First-principles data

When CdSeTeZn [R3m] ((0001)-plane biaxial strain: +0.8%) is calculated with PBE (remark: without LO-TO splitting), the highest phonon wavenumber at q = 0 (without LO–TO splitting) is 194 1/cm.
We ran GFN1-xTB (tight binding) on ordered In₀.₅Ga₀.₅N [P3m1] (-2.4% axial strain in the [11̄00] direction) and found that its volume per atom is 15 Å³/atom.
When an ultrathin sheet of Br₆FeV (both in-plane lattice constants changed by -0.8%) is calculated with SevenNet-l3i5 (machine-learned potential) (remark: not the ground state), the E(ε) − E(0) is 0.538 meV/atom and the avg. in-plane σ_2D (tension > 0) is -0.238 N/m.
When anatase HfO₂ is calculated with PBEsol, the total-energy difference E − E_P21/c is 39.19 meV/atom.
When F₅Fe₄O₃ [Amm2] is calculated with PBE, the unit cell dimension a is 6.050 Å, the b-axis lattice constant is 7.090 Å, the unit-cell parameter c is 6.386 Å, the density ρ is 4.441 g/cm^3, the mean nearest-neighbor separation is 1.954 Å and the minimum first-shell coordination distance d_min of F is 2.023 Å.
When BiCK₂O₇P [P2₁/m] (+3% axial strain in the [100] direction) is calculated with PBEsol (remark: doubtful), the reciprocal of the direction-averaged inverse hole effective mass is 1.450 m₀.
We ran PBE on ordered NiSi₀.₂₅Ge₀.₇₅ [Pm] ((010)-plane biaxial strain: -2.25%) and found that its calculated band-gap energy is 0.0 eV.
We ran PBE on Mg7MnAs4 [P-42m] (at 1 GPa) and found that its volume per atom is 23 Å³/atom.
We ran PBEsol on ordered Sn₀.₅Ge₀.₅ [P3m1] (-3.6% axial strain in the [0001] direction) (remark: doubtful) and found that its E(ε) − E(0) is 11.27 meV/atom.
We ran LDA on ScAuGe [P63mc] and found that its formation energy is -0.8 eV per atom.
When δ3-MoN is calculated with LDA, the unit cell dimension a is 5.660 Å, the unit-cell parameter c is 5.597 Å, the density ρ is 9.406 g/cm^3, the mean nearest-neighbor separation is 2.124 Å, the minimum first-shell coordination distance d_min of Mo is 2.110 Å and the longest center-to-vertex distance in the Mo coordination polyhedron is 2.192 Å. Experimentally, it has a = 5.725, c = 5.608 Å (hexagonal, superstructure cell with doubled axes). Experimentally, MoN (hexagonal) has a density of 9.18 g/cm³ (theoretical (full) density).
We ran LDA on hexagonal GeSb4Te7 [P-3m1] (-2.4% biaxial strain in the (0001) plane) (remark: without LO-TO splitting) and found that its highest phonon wavenumber at q = 0 (without LO–TO splitting) is 180 1/cm.
We ran LDA on Pb5Se2Te3 [C2/m] (+1% biaxial strain in the (001) plane) and found that its E(ε) − E(0) is 2.028 meV/atom and its avg. in-plane stress (+ = tension) is 1.061 GPa.
When InAsO4 [Cmcm] is calculated with SevenNet-0 (machine-learned potential), the volume per atom is 14 Å³/atom.
When HfPtS2Se2 [C2/m] is calculated with optB88-vdW (remark: doubtful: it includes the strain energy of another functional's geometry), the formation energy is -0.9 eV per atom.
We ran HSE06 on ordered GeSe₀.₂Te₀.₈ [I4/mmm] and found that its calculated band-gap energy is 0.4 eV.
We ran PBE on ordered InAs₀.₆₂₅Sb₀.₃₇₅ [Pmm2] (Pmm2 ordering, 54% unlike pairs) and found that its formation energy is -0.2 eV per atom.
We ran PW91 on LaO₂SeTi [P4/mmm] and found that its calculated band-gap energy is 0.0 eV.
When Fe₂Pd₃Pt₃ [P4̄m2] (constrained to the Fe₂Pt₃Ni₃ lattice) is calculated with PBE, the net spin moment is 1.0 μB/atom.
We ran PBE+U on CoLiO₄Ta [P4₃22] and found that its net spin moment is 0.0 μB/atom.
When cubic CdF₃Rb is calculated with PBEsol0, the calculated minimum direct energy gap is 7.331 eV.
When Ge3C [P-4m2] is calculated with PBEsol (remark: doubtful: it includes the strain energy of another functional's geometry), the formation energy is 0.5 eV per atom.
When MoO₆V₃ [R3] is calculated with AM05, the density of states within about 0.2 eV of the Fermi energy is 0.341 states/eV per atom, the spin polarisation near the Fermi level is 52.35 % and the largest on-site spin moment is 1.270 Bohr magnetons.
We ran HSE06 on an ultrathin sheet of SSeZr (both in-plane lattice constants changed by +3%) and found that its calculated band-gap energy is 1.7 eV.
We ran PBEsol on Au6SbAsO8 [P23] and found that its formation energy is -0.2 eV per atom.
We ran r2SCAN0 on InO₆ScY₂ [R3] and found that its calculated band-gap energy is 6.6 eV.
When cubic CsPbF3 [Pm-3m] is calculated with LDA, the volume per atom is 21 Å³/atom. When it is measured, the volume is 22.12 Å³/atom (diffraction).
We ran GW (G0W0@PBE) on ordered Hf₀.₅Zr₀.₅O₂ [P4̄m2] (uniaxial strain ∥ [110]: +3%, transverse dimensions constant) and found that its calculated band-gap energy is 5.5 eV.
When AgF₆PdRb₂ [Fm3̄m] (constrained to the K₂PdAgF₆ lattice) is calculated with vdW-DF-cx, the density of states within about 0.2 eV of the Fermi energy is 0.377 states/eV per atom.
We ran PBEsol on delafossite ScCuO2 [R-3m] (-1.2% uniaxial strain along [0001]) and found that its calculated band-gap energy is 2.2 eV. Experimentally, unstrained ScCuO2 (3-layer polytype, R-3m) has an optical gap of 3.88 eV (powder, UV-vis absorption spectra).
We ran PBE on ZrW2MoN4 [P2/m] (-3% biaxial strain in the (001) plane) and found that its density of states within about 0.2 eV of the Fermi energy is 0.402 states/eV per atom.
When AlAs₂I₂Nb [P2/m] is calculated with r2SCAN+D3(BJ), the density ρ is 5.478 g/cm^3, the mean nearest-neighbor separation is 2.618 Å, the unit cell dimension a is 6.402 Å, the b-axis lattice constant is 3.833 Å, the unit-cell parameter c is 6.618 Å and the conventional-cell β is 102.3 degrees.